DFT results

LaPtGa3 (I4mm)
functional: r²SCAN
volume: 20.1 Å³/atom

Y2O2(O2) (C2/m)
functional: r2SCAN+rVV10
volume: 13.6 Å³/atom
experimental value: Y2O2(O2) (P21/c): volume = 17.16 Å³/atom (diffraction)

Cu2Te2I (Immm)
functional: r2SCAN+rVV10
volume: 25.7 Å³/atom

Li2MgIrSi (R3m)
functional: GGA-PBEsol
volume: 14.0 Å³/atom

Rb3In2As3 (P-62m)
functional: r2SCAN+rVV10
volume: 34.6 Å³/atom

Cs2MgH4 (C2/m)
functional: r2SCAN+rVV10
volume: 22.8 Å³/atom
experimental value: Cs2MgH4 (Pnma): volume = 23.59 Å³/atom (diffraction)

LiLuZnF6 (P312)
functional: r²SCAN
volume: 11.9 Å³/atom

Li4BaAl (P6/mmm)
functional: r²SCAN
volume: 25.8 Å³/atom

CsInI3 (Pm-3m)
functional: r2SCAN+rVV10
volume: 44.0 Å³/atom

YSbSe (P4/nmm)
functional: rev-vdW-DF2
volume: 25.2 Å³/atom

Cu2BeAl (Fm-3m)
functional: r²SCAN
volume: 11.3 Å³/atom

NaSnSe2 (R-3m)
functional: r2SCAN+rVV10
volume: 24.6 Å³/atom

BaHgO2 (R-3m)
functional: r²SCAN
volume: 23.8 Å³/atom
experimental value: BaHgO2 (P6322): volume = 20.59 Å³/atom (diffraction)

Rh2Cu2Sb (R-3m)
functional: r2SCAN+rVV10
volume: 14.3 Å³/atom

Pb3I2Br4 (P-3m1)
functional: r2SCAN+rVV10
volume: 37.5 Å³/atom

LiTcAl2 (Fm-3m)
functional: r²SCAN
volume: 13.8 Å³/atom

Hg4ZrCl5 (Cmmm)
functional: r2SCAN+rVV10
volume: 29.4 Å³/atom

Li2Br3O2(ClO2) (P-1)
functional: r2SCAN+rVV10
volume: 17.8 Å³/atom

RuIrSb2 (P2_1/c)
functional: r²SCAN
volume: 18.7 Å³/atom

KCl3·2H2O (P-1)
functional: r²SCAN
volume: 16.4 Å³/atom

CaTe3 (P3_121)
functional: r²SCAN
volume: 33.9 Å³/atom

LiMgPt2Sb2 (P-4m2)
functional: r²SCAN
volume: 20.1 Å³/atom

LiPt2Zn (P4/mmm)
functional: r²SCAN
volume: 13.3 Å³/atom

Zr3As2 (Pnma)
functional: r²SCAN
volume: 20.2 Å³/atom